First-principles data

Al10 Cu1 Ta1 in R-3, #148, uniaxial strain ∥ [0001]: +1% | GGA-PBEsol | N(E) within ~0.4 eV of E_F: 0.436 states/eV per atom | E_strained − E_unstrained: 0.641 meV atom⁻¹ | applied uniaxial stress (σ > 0 for tension): 1.222 GPa
Nb2 O8 Ti1 V1 in Cmm2, #35 | GGA-PBE | N(E) within ~0.4 eV of E_F: 0.428 states/eV per atom | electron spin polarization in an energy window around E_F: 56.24 % | maximum spin magnetic moment on a single atom: 1.822 μB
Mn2AlO4 in Imma | GGA-PBE | N(E) within ~0.4 eV of E_F: 0.360 states/eV per atom | maximum spin magnetic moment on a single atom: 3.571 μB
NbMoSi4 in Cmme | GGA-PBE | N(E) within ~0.4 eV of E_F: 0.278 states/eV per atom
Mo3 Re1 S4 Te4 in Pm, #6 | rev-vdW-DF2 | N(E) within ~0.4 eV of E_F: 0.357 states/eV per atom
Ag1 Cu2 Sb1 in P3m1, #156, uniaxial strain ∥ [11-20]: +1.5% | DFT-LDA | N(E) within ~0.4 eV of E_F: 0.356 states/eV per atom
Hf1 N6 Ta3 Ti2 in Pmm2, #25, uniaxial strain ∥ [001]: +0.75% | r²SCAN | N(E) within ~0.4 eV of E_F: 0.385 states/eV per atom | E_strained − E_unstrained: 0.709 meV atom⁻¹ | applied uniaxial stress (σ > 0 for tension): 2.478 GPa
C8 Ta3 Ti4 V1 in C2/m, #12, uniaxial strain ∥ [001]: -2.4% | r²SCAN (remark: doubtful: the average over energy may be far from the value at the Fermi level itself, and can even change the other way) | N(E) within ~0.4 eV of E_F: 0.322 states/eV per atom
As2 In6 P1 Sb3 in Cm, #8, +1% (100) biaxial strain | r2SCAN+rVV10 | N(E) within ~0.4 eV of E_F: 0.406 states/eV per atom
Mo2 Si8 Ta1 W1 in Pmmm, #47, -0.75% (100) biaxial strain | r²SCAN | N(E) within ~0.4 eV of E_F: 0.201 states/eV per atom | E_strained − E_unstrained: 2.031 meV atom⁻¹ | direction-averaged in-plane stress σ_ip (positive for tension): -3.320 GPa
ZrTiSe4 in P-3m1 | PBE+D3(BJ) | N(E) within ~0.4 eV of E_F: 0.274 states/eV per atom
Al9 Ta1 Ti1 W1 in Fmm2, #42 | GGA-PBE | N(E) within ~0.4 eV of E_F: 0.259 states/eV per atom
cubic zirconium(III) nitride | revPBE | N(E) within ~0.4 eV of E_F: 0.322 states/eV per atom | energy per atom referenced to the NiAs-type structure: -348.8 meV atom⁻¹
C2 Hf3 N1 in C2/m, #12 | r²SCAN | N(E) within ~0.4 eV of E_F: 0.175 states/eV per atom
Ag3 Nb1 Se4 in Ima2, #46 | revPBE | N(E) within ~0.4 eV of E_F: 0.320 states/eV per atom
Al10 Ni3 Rh2 in P4/mmm, #123, +4.5% (001) biaxial strain, out-of-plane dimension fixed | r²SCAN | N(E) within ~0.4 eV of E_F: 0.384 states/eV per atom
Ga3 Hf5 in P63/mcm, #193, +2.4% (0001) biaxial strain | GGA-PBE | N(E) within ~0.4 eV of E_F: 0.749 states/eV per atom
Fe6 Ge6 Zr1 in P6/mmm, #191, +2.4% (11-20) biaxial strain | LDA (VWN) | N(E) within ~0.4 eV of E_F: 0.968 states/eV per atom | electron spin polarization in an energy window around E_F: -25.63 % | maximum spin magnetic moment on a single atom: 1.913 μB [lab value: unstrained Fe6 Ge6 Zr1 (P6/mmm): ordered moment = 1.96 μB (for Fe, 2 K, powder neutron diffraction)]
ordered Si3.5Ge1.5C2 in Imm2, #44, +1.5% (001) biaxial strain | GGA-PBE | N(E) within ~0.4 eV of E_F: 0.144 states/eV per atom
Ir1 Ni3 Si8 in Cmmm, #65 | DFT-LDA | N(E) within ~0.4 eV of E_F: 0.246 states/eV per atom
Nb4Pd3P8 in P-4m2, at 12 GPa | AM05 | N(E) within ~0.4 eV of E_F: 0.392 states/eV per atom
CuO (copper monoxide), 2D form | GGA-PBE | N(E) within ~0.4 eV of E_F: 0.453 states/eV per atom
Mo1 Nb1 S4 in P-3m1, #164 | LDA (VWN) (remark: doubtful: the average over energy may be far from the value at the Fermi level itself, and can even change the other way) | N(E) within ~0.4 eV of E_F: 0.354 states/eV per atom
InCuO in C2/c, at 5 GPa | r²SCAN (remark: doubtful: the average over energy may be far from the value at the Fermi level itself, and can even change the other way) | N(E) within ~0.4 eV of E_F: 0.171 states/eV per atom